Calculations on Sn₃CuZr₅ (P6₃/mcm) with r2SCAN yield a lattice parameter a of 8.647 Å, a unit-cell edge length c of 5.879 Å, a ρ_calc of 7.640 g/cm³ and a mean nearest-neighbour distance of 2.837 Å. In experiments on it, a = 8.6, c = 5.868 Å (X-ray diffraction).
With PBE+D3(BJ), we obtain for ReSSe (P3̄m1) a bulk elastic modulus of 55 GPa.
With TPSS, we obtain for Nb₂Ta₂Si₃Ge (Pm) (+1.5% biaxial strain in the (001) plane) a density of states within about 0.2 eV of the Fermi energy of 0.444 states/eV per atom.
With AM05, we obtain for CdZnSSe (P3m1) (on the lattice of HgZnSSe) a calculated direct band gap of 1.183 eV. When Cd0.5Zn0.5S0.5Se0.5 (wurtzite, P63mc) is measured, the band gap is 2.45 eV (film, 300 K, optical transmission).
Calculations on D019 InTi₃ with WC (remark: doubtful: it includes the strain energy of another functional's geometry) yield a heat of formation of -0.2 eV per atom.
With r2SCAN, we obtain for Mn2GaAlSn2 (P4mm) a density of states within about 0.2 eV of the Fermi energy of 0.502 states/eV per atom, a spin polarisation in the vicinity of the Fermi level of -34.21 % and a largest on-site spin moment of 3.459 Bohr magnetons.
With PBEsol, we obtain for Sr2MgMoO6 (I4/m) (-1.2% uniaxial strain along [100]) (remark: without LO-TO splitting) a highest-frequency Γ mode without LO–TO splitting of 811 cm^-1.
Calculations on AlV (P4/mmm) (on the lattice of TiAl) with r2SCAN yield a magnetization M of 0.1 μ_B/atom.
With PET-OMat-S (machine-learned potential), we obtain for ZnSnSSe (P4/mmm) a heat of formation of -0.4 eV per atom.
With MACE-MPA-0+D3(BJ) (machine-learned potential), we obtain for TaLaPb₂O₆ (C2/m) a lowest Γ-point phonon frequency excluding acoustic modes (imaginary reported as negative) of -34.68 cm^-1.
With revTPSS, we obtain for a 2D form of GeSe (+3% uniaxial strain along a shortest lattice vector) (remark: doubtful: the k-points may have missed a band edge, or a crossing of bands) a calculated direct band gap of 1.050 eV.
With PBE, we obtain for cubic perovskite SnCaO₃ (at 2.5 GPa) a volume of 13 Å³/atom. Experiment gives SnCaO3 (Pm-3m) at ambient pressure a volume of 10.97 Å³/atom (diffraction).
With PBE0@PBE, we obtain for wurtzite CdSe (P6₃mc) a calculated direct band gap of 2.203 eV. As measured, CdSe (P63mc) has a band gap of 1.7 eV (300 K).
Calculations on NbGe₂ (Fddd) with MACE-MPA-0 (machine-learned potential) yield a heat of formation of -0.4 eV per atom. In experiments on NbGe2 (P6222), the formation enthalpy is -20.8 kcal/mol (298 K).
Calculations on SiGe (P3m1) (-0.75% biaxial strain in the (0001) plane) with r2SCAN0 yield a calculated band gap Eg of 1.9 eV. Experiment gives Si0.5Ge0.5 (alloy, amorphous) an optical gap of 1.43 eV (film, hydrogenated a-Si,Ge:H, about 50 at.% Ge, magnetron sputtered, Tauc plot).
Calculations on CoNi3GeSi3 (Pm) (+3% biaxial strain in the (010) plane) with r2SCAN yield a density of states within about 0.2 eV of the Fermi energy of 0.297 states/eV per atom, an energy difference ΔE with respect to the unstrained lattice of 7.039 meV atom⁻¹ and a mean in-plane stress (negative in compression) of 3.225 GPa.